Computed values

Within MACE-MPA-0 (machine-learned potential), SiGe (space group P63mc) is found to have a mean atomic volume of 21.7 A^3/atom.
Within PET-OMat-S (machine-learned potential), wurtzite BP (-0.8% uniaxial strain along [11-20]) (remark: without LO-TO splitting) is found to have a highest phonon wavenumber at q = 0 (without LO–TO splitting) of 807 cm-1. In experiments on unstrained BP (zinc blende, F-43m), the highest zone-centre phonon is 794 cm⁻¹ (300 K, Raman scattering).
ZnTi2Mo (space group P4/mmm) was studied in PET-OMat-S (machine-learned potential), where its second-order elastic constant C44 equals 18.43 GPa, its Poisson's ratio ν_H in the Hill approximation equals 0.383, its speed of sound (longitudinal, polycrystalline) equals 4.934 km s⁻¹, its polycrystalline transverse sound velocity equals 2.147 km s⁻¹ and its Debye temperature derived from elastic moduli equals 287.0 K.
Within DFT (LDA), rhombohedral ordered Zr0.5Ti0.5Sb (space group No. 166) is found to have a computed E_g of 0.00 eV.